crystal & space group & case & theory & remark & result & experiment \\
\hline
cubic LaOH & F$\bar{4}$3m & (110) surface plane, film thickness 7.9 Å & DFT-HSE06 & - & γ$_{surf}$ 0.7 J/m2 & - \\
L12 TiAl3 & Pm-3m & Cu substituting for Ti, 1 in 8 & DFT-HSE06 & - & ΔE$_{sub}$ 1.6 eV & - \\
monoclinic MoWS$_{3}$Se & Cm & two-dimensional (2D) nanosheet, 1-layer & EV93 & doubtful & ionization potential (IP) 5.5 eV & - \\
tetragonal Al$_{4}$Co$_{2}$TaTi & P4mm & - & DFT-PBEsol & - & density of states N(E) averaged over approximately E$_{F}$ ± 0.4 eV 0.700 states/eV per atom & - \\
NaAlSe2 & I-42d & (110) surface, 4.7 Å film & DFT-HSE06 & - & electron affinity (EA) 2.5 eV & - \\
VMn2Ga & Fm-3m & (110) surface, 6.1 Å film & DFT-r2SCAN & doubtful & γ$_{surf}$ 1.7 J/m2 & - \\
orthorhombic Zn$_{5}$Pd$_{4}$Sr$_{2}$ & Fmmm & - & HISS & - & density of states N(E) averaged over approximately E$_{F}$ ± 0.4 eV 0.286 states/eV per atom & - \\
chalcopyrite AlAgS$_{2}$ & I$\bar{4}$2d & - & RS-DDH & - & calculated largest E$_{g}$ near the Fermi energy 3.436 eV; calculated energy of the lowest unoccupied state relative to the highest occupied state 3.436 eV & band gap 3.13 eV (single crystal, room-temperature gap) \\
tetragonal Al$_{2}$CoFe & P4/mmm & +2.25% biaxial strain in the (001) plane & DFT-PBEsol & - & cell parameter a 2.894 Å; c 5.576 Å & - \\
monoclinic SrSO$_{3}$ & P2$_{1}$/m & (010) surface plane, film thickness 10.5 Å & r²SCAN+D4 & - & electron affinity (EA) 1.5 eV & - \\
orthorhombic ordered W$_{0.75}$Mo$_{0.25}$Si$_{2}$ & Cmmm & - & DFT-PBEsol & - & density of states N(E) averaged over approximately E$_{F}$ ± 0.4 eV 0.130 states/eV per atom & - \\
tetragonal Al$_{3}$GaCu$_{4}$Y$_{2}$ & P$\bar{4}$m2 & substitutional germanium impurity at the gallium site (GeGa), 1 in every 4 substituted & BEEF-vdW & - & density of states N(E) averaged over approximately E$_{F}$ ± 0.4 eV 0.483 states/eV per atom & - \\
rock salt InAs & - & substitutional lithium impurity at the indium site (LiIn), 1 in every 16 substituted & rMS-RPBEl & - & density of states N(E) averaged over approximately E$_{F}$ ± 0.4 eV 0.539 states/eV per atom & - \\
Pd$_{3}$Ta & - & (10$\bar{1}$0)-cut slab, ~14 Å thick ({10-10} of the parent hexagonal lattice), outermost Pd replaced by Ni & HSEsol & - & E$_{vac}$ − E$_{F}$ 4.9 eV & - \\
orthorhombic Sn$_{2}$SrTe$_{3}$ & Immm & - & DFT-r2SCAN & - & hole effective mass (harmonic mean over directions) 0.140 m₀ & - \\
orthorhombic SiO$_{2}$ & Cmc2$_{1}$ & substitutional sulfur impurity at the oxygen site (SO) (site 5 of 5), S doping level: 6.25% & DFT-HSE06 & - & cell parameter a 8.510 Å; b 10.49 Å; c 8.848 Å; average nearest-neighbor distance at the 2-coordinate dopant site 2.117 Å; change in cell volume per atom 0.259 % & - \\
trigonal Zn$_{4}$Hg$_{2}$SeTe$_{5}$ & P3m1 & - & DFT-HSE06 & - & cell parameter a 4.389 Å; c 21.65 Å & - \\
phi-In$_{2}$Ag & - & substitutional bismuth impurity at the silver site (BiAg), 1 in every 8 substituted & DFT-PBEsol & - & ΔE$_{sub}$ 0.9 eV & - \\
RhNi3 & - & (100) film, about 8 Å thick ({0001} on the underlying hexagonal axes), with Co for the outermost Ni & DFT-HSE06 & - & calculated band gap 0.0 eV & - \\
rhombohedral Y$_{8}$As$_{4}$PSe$_{3}$ & R$\bar{3}$m & neutral oxygen interstitial (O$_\text{i}$), 32-site supercell & r²SCAN+rVV10 & - & density of states N(E) averaged over approximately E$_{F}$ ± 0.4 eV 0.220 states/eV per atom & - \\
CdZn3Se3Te & P3m1 & - & PET-OMat-S (machine-learned potential) & - & elastic stiffness c44 16.38 GPa; polycrystalline Poisson's ratio ν (Hill average) 0.318; longitudinal wave velocity of the polycrystalline aggregate 3.700 km s⁻¹; transverse elastic wave velocity in the polycrystal 1.910 km s⁻¹; θ$_{D}$^el 213.4 K & - \\
MgZn7O8 & Cm & neutral Zn vacancy (site 1 of 5), 32-atom cell & DFT-PBEsol & doubtful: the moment doesn't fit the electron count, so bands are partly filled on this k-mesh & net μ$_{spin}$ per cell 1.658 μB; maximum local spin moment 0.270 μB & - \\
cubic AuNi$_{4}$Ti & F$\bar{4}$3m & neutral hydrogen interstitial (H$_\text{i}$), 24-atom cell, μ$_{i}$ = μ$_{i}$(pure element) & r²SCAN+rVV10 & - & E$_{form}$ 0.3 eV & - \\
tetragonal ZrYSb & I4/mmm & substitutional gallium impurity at the antimony site (GaSb), 1 in every 10 substituted & DFT-r2SCAN & - & cell parameter a 4.269 Å; c 16.61 Å; average nearest-neighbor distance at the 9-coordinate dopant site 3.013 Å; change in cell volume per atom -0.595 % & - \\
monoclinic ordered Mg$_{0.75}$Zn$_{0.25}$Pt & C2/m & substitutional indium impurity at the zinc site (InZn), 1 in every 4 substituted & DFT-PBEsol & - & ΔE$_{sub}$ 0.1 eV & - \\
hexagonal TaHfB$_{4}$ & P6/mmm & substitutional scandium impurity at the hafnium site (ScHf), 1 in every 4 substituted & BEEF-vdW & - & ΔE$_{sub}$ -0.4 eV & - \\
MgV4AlC2 & P-6m2 & (11-20) surface, 5.8 Å film & PET-OMat-S (machine-learned potential) & - & γ$_{surf}$ 2.5 J/m2 & - \\
NdRh2Ge2(100) surface & No. 139 & 6.2 Å film & DFT-PBEsol & - & net spin moment 0.7 μB/atom & - \\
Au$_{3}$Lu & - & (100)-cut slab, thickness ≈ 7 Å, Ag substituted for the outermost Au & r²SCAN-L & - & density of states N(E) averaged over approximately E$_{F}$ ± 0.2 eV 0.375 states/eV per atom & - \\
cubic ordered Mn$_{3}$Si$_{0.75}$Ge$_{0.25}$ & Pm$\bar{3}$m & - & DFT-r2SCAN & doubtful: the cells may be in different spin or electronic states, so their differences needn't come from the stated change & density of states N(E) averaged over approximately E$_{F}$ ± 0.4 eV 0.529 states/eV per atom; electron spin polarization in an energy window around E$_{F}$ 98.57 %; maximum local spin moment 3.079 μB; E$_{mix}$ (ref. Mn$_{3}$Ge and Mn$_{3}$Si, both Fm$\bar{3}$m) -65.03 meV per atom & - \\
BiScSb$_{2}$Se$_{6}$ & - & neutral antimony vacancy (VSb) (3-fold site) in a sheet, 20-atom cell, μ$_{i}$ = μ$_{i}$(pure element) & PET-OMAD-S (machine-learned potential) & - & E$_{form}$ 2.3 eV & - \\
hexagonal WN$_{2}$ & P6$_{4}$22 & - & DFT-r2SCAN & - & volume per atom 21 Å^3/atom & WN2 (R-3m): volume 13.18 Å³/atom (diffraction) \\